According to PBEsol, CuCaO$_2$ (P4/mmm) (at 10 GPa) has a V/N of 11 A^3/atom.
According to r2SCAN, epsilon-TiH2 (I4/mmm) has a V/N of 7 A^3/atom. In the lab, it shows a volume of 7.25 Å³/atom (diffraction).
At the r2SCAN level, CuAu-ordered Ga$_2$PAs (+1.5% biaxial strain in the (001) plane) shows a V/N of 22 A^3/atom.
At the PET-MAD-S 1.6 (machine-learned potential) level, fluorite-type LaH$_2$ (Fm$\bar{3}$m) shows a V/N of 15 A^3/atom. Measurements on it find a volume of 15.09 Å³/atom (diffraction).
According to PBEsol, anti-NiAs-type NbN (at 12 GPa) has a V/N of 10 A^3/atom. Experiment gives NbN (P63/mmc) at ambient pressure a volume of 10.55 Å³/atom (diffraction).
At the PBEsol level, AlBN2 (P-4m2) (+1% biaxial strain in the (110) plane) shows a V/N of 8 A^3/atom.
According to PBE, InBP2 (P3m1) has a V/N of 18 A^3/atom.
At the PBE+D3(BJ) level, zinc-blende GaP (F-43m) shows a V/N of 21 A^3/atom. When GaP (F-43m) is measured, the volume is 20.24 Å³/atom (diffraction).
According to r2SCAN, OsZr (Pm$\bar{3}$m) has a V/N of 18 A^3/atom. Experiment gives it a volume of 17.37 Å³/atom (diffraction).
According to rev-vdW-DF2, wurtzite CdTe (P6$_3$mc) (at 1.5 GPa) has a V/N of 35 A^3/atom. When CdTe (F-43m) at ambient pressure is measured, the volume is 34.01 Å³/atom (diffraction).
According to non-SCC DFTB (tight binding), rutile-type SiO$_2$ (+2% uniaxial strain along [100]) has a V/N of 8 A^3/atom. As measured, unstrained SiO2 (P42/mnm) has a volume of 7.75 Å³/atom (diffraction).
According to LDA, Pd$_2$CaP$_2$ (I4/mmm) has a V/N of 16 A^3/atom.
According to PET-MAD-S 1.6+D3(BJ) (machine-learned potential), InNaSe$_2$ (R$\bar{3}$m) (+1.2% biaxial strain in the (0001) plane) has a V/N of 24 A^3/atom. In the lab, unstrained InNaSe2 (R-3m) shows a volume of 23.79 Å³/atom (diffraction).
At the PET-OMAD-S (machine-learned potential) level, α2-AlTi$_3$ shows a V/N of 16 A^3/atom. Measurements on AlTi3 (P63/mmc) find a volume of 16.72 Å³/atom (300 K, diffraction).
At the r2SCAN level, NbZr$_2$CN$_2$ (I4mm) shows a V/N of 12 A^3/atom.
According to LDA, epsilon-FeSi (P2$_1$3) (at 4 GPa) has a V/N of 10 A^3/atom.
According to PET-OMAD-S (machine-learned potential), Ir$_3$Ru (Pm$\bar{3}$m) has a V/N of 14 A^3/atom.
According to r2SCAN, B2 RuHf (Pm$\bar{3}$m) has a V/N of 17 A^3/atom. Experimentally, it has a volume of 16.77 Å³/atom (diffraction).
At the r2SCAN level, wurtzite AlN (P63mc) shows a V/N of 10 A^3/atom. Experiment gives it a volume of 10.43 Å³/atom (diffraction).
According to PET-OMAD-S (machine-learned potential), CaTl3 (Pm-3m) has a V/N of 27 A^3/atom. Experimentally, it has a volume of 27.54 Å³/atom (diffraction).
At the PBEsol level, Al$_2$Ru$_3$Ti (P$\bar{3}$m1) shows a V/N of 13 A^3/atom.
At the PET-OMAD-S (machine-learned potential) level, cubic diamond (C) (at 6 GPa) shows a V/N of 6 A^3/atom. Experimentally, C (Fd-3m) at ambient pressure has a volume of 5.67 Å³/atom (283 K, diffraction).
At the optB88-vdW level, ZrNb$_2$C$_3$ (P$\bar{3}$m1) shows a V/N of 12 A^3/atom.
According to PBEsol, NbV$_2$HfN$_4$ (P$\bar{6}$m2) has a V/N of 10 A^3/atom.
At the MACE-MPA-0 (machine-learned potential) level, BeCdSSe (P3m1) shows a V/N of 21 A^3/atom.
At the PET-OMAD-S (machine-learned potential) level, rutile SnO$_2$ (P4$_2$/mnm) (-3% biaxial strain in the (001) plane) shows a V/N of 12 A^3/atom. As measured, unstrained SnO2 (P42/mnm) has a volume of 11.92 Å³/atom (diffraction).
According to r2SCAN, Cu$_2$AgIr (P4/mmm) has a V/N of 13 A^3/atom.
At the LDA level, TiSiCN (P4/mmm) shows a V/N of 9 A^3/atom.
According to r2SCAN, rhombohedral potassium zinc arsenide (K4ZnAs2) (R-3m) (at 1 GPa) has a V/N of 35 A^3/atom. Experimentally, K4ZnAs2 (R-3m) at ambient pressure has a volume of 36.67 Å³/atom (293 K, diffraction).
At the r2SCAN level, Y2ScInN4 (P4mm) shows a V/N of 13 A^3/atom.
According to GFN1-xTB (tight binding), Rh (at 10 GPa) has a V/N of 14 A^3/atom. Measurements on Rh (Fm-3m) at ambient pressure find a volume of 13.75 Å³/atom (diffraction).
At the PBEsol level, AlCaSiH (P3m1) (-3% biaxial strain in the (0001) plane) shows a V/N of 16 A^3/atom.